Calculated properties

## WRuLiO6 in No. 113
r²SCAN+U results
energy of the lowest non-ferromagnetic order relative to the ferromagnetic state: -231 meV per magnetic atom

## galena (lead sulphide)
r²SCAN+rVV10 results
shear modulus: 33 GPa
Young's modulus of elasticity: 84 GPa
observed: shear modulus 31.9 GPa (galena, 298 K, Voigt-Reuss-Hill average), Young's modulus 84 GPa (cubic, 293 K, polycrystal average from single-crystal data)

## Ac2BeO4 in C2/m
HSE06 results
formation energy from the elements: -3.2 eV/atom

## FeCoBe4 in F-43m
r²SCAN results
mean atomic volume: 9 Å3/atom

## CdCu2SiS4 in No. 121
HSEsol results
mean atomic volume: 19 Å3/atom
observed: CdCu2SiS4 (Pmn21): volume 19.24 Å³/atom (diffraction)

## NbBa2TlO6 in No. 12
HSE06 results
mean atomic volume: 15 Å3/atom

## RhFeMgS4 in No. 74
r²SCAN results
net spin moment: 0.0 μB per atom

## potassium tetrafluoropalladate(II) in No. 139
r²SCAN results
calculated density: 3.62 g/cm3
E_hull (compound itself excluded from the hull): 32 meV atom⁻¹
cohesion energy: 3.69 eV/atom

## Si2O3F2 in No. 122
DD-r²SCANH results
theoretical band gap: 12.9 eV

## Ta2PbRb2O7 in No. 139
r²SCAN results
net spin moment: 0.0 μB per atom

## Li7N2Cl in No. 44
r²SCANh results
theoretical band gap: 3.1 eV

## Ti3P in No. 82
r²SCAN results
calculated density: 4.72 g/cm3
cohesion energy: 5.26 eV/atom
DOS at E_F: 0.619 per eV per atom
observed: Ti3P (P42/n): density 4.64 g/cm³ (X-ray)

## Cs(PF6)He2 in Fm-3m
r²SCAN0 results
formation energy from the elements: -2.5 eV/atom

## NiCeSi2 in No. 63
GGA-PBE results
calculated density: 6.23 g/cm3
E_hull (compound itself excluded from the hull): -46 meV atom⁻¹
cohesion energy: 5.39 eV/atom
DOS at E_F: 1.00 per eV per atom
observed: density 6.12 g/cm³ (NiCeSi2 type, X-ray density, X-ray diffraction)

## ThBa2P2 in No. 166
anisotropic Eliashberg theory in PBEsol results
superconducting transition temperature from anisotropic Eliashberg theory: 0.0 K

## AlGa3CaSr in No. 156
r²SCAN results
compression modulus: 45 GPa

## HoPtSb in F-43m
GGA-PBE results
remark: 4f moments left out
net spin moment: 0.0 μB per atom

## TaLaRa2O6 in No. 164
r²SCANh results
net spin moment: 0.0 μB per atom

## manganese hexafluorosilicate in No. 163
r²SCAN+U results
largest local moment: 4.31 Bohr magnetons
magnetisation μ_0M: 0.00 T
energy of the lowest non-ferromagnetic order relative to the ferromagnetic state: -1 meV per magnetic atom

## Mn5Ge3N in No. 193
r²SCAN results
largest local moment: 3.27 Bohr magnetons
magnetisation μ_0M: 0.00 T
spin polarization ratio at the Fermi energy (absolute value): 0.0 %
energy of the lowest non-ferromagnetic order relative to the ferromagnetic state: -82 meV per magnetic atom

## Ag4P2O7 in No. 42
r²SCAN results
calculated density: 5.21 g/cm3
cohesion energy: 4.30 eV/atom
observed: Ag4P2O7 (phase not stated): density 5.306 g/cm³ (280.7 K)

## NiCoLaP2 in No. 119
r²SCAN results
theoretical band gap: 0.0 eV

## Co2Ti3H2 in No. 139
r²SCAN results
calculated density: 5.87 g/cm3
E_hull (compound itself excluded from the hull): 34 meV atom⁻¹
cohesion energy: 4.46 eV/atom
DOS at E_F: 0.48 per eV per atom

## silver tantalate in No. 216
r²SCAN results
calculated density: 7.92 g/cm3
E_hull (compound itself excluded from the hull): 50 meV atom⁻¹
cohesion energy: 6.05 eV/atom
observed: AgTaO3 (perovskite type): density 9.244 g/cm³ (X-ray cell volume)